{"formula": "BaNiO₂", "sg": "Ima2", "xc": "r2SCAN+U", "calculated minimum direct energy gap [eV]": 0.97}
{"formula": "double perovskite Sr₂InTaO₆", "lab value": "band gap = 3.84 eV (powder, diffuse reflectance)", "xc": "hybrid DFT (HSE06)", "calculated minimum direct energy gap [eV]": 6.01}